Calculated properties

| formula | symmetry | theory | remark | result | lab value |
|---|---|---|---|---|---|
| ilmenite-type zinc metasilicate | - | PBE+D3(BJ) | - | mean atomic volume 9.2 Å3/atom | ZnSiO3 (C2/c): volume = 11.05 Å³/atom (diffraction) |
| tetragonal ZrGeO4 (zirconium orthogermanate) | I-4m2 | SevenNet-0 (machine-learned potential) | - | mean atomic volume 13.0 Å3/atom | ZrGeO4 (I41/a): volume = 10.41 Å³/atom (diffraction) |
| triclinic As1 Na6 P1 S4 Se4 | P1 | PBEsol+D3(BJ) | - | computed Eg (direct) 0.970 eV | - |
| tetragonal O4 Ta1 Ti1 | P-421m | PET-OMat-S (machine-learned potential) | without LO-TO splitting | highest phonon wavenumber at q = 0 (without LO–TO splitting) 727 1/cm | - |